How well do first-principles methods describe Tb3Cu4Si4 (Immm)?

Volume
- calculated, DFT-r2SCAN: 16.79 Å³/atom
- measured: 16.72 Å³/atom (diffraction)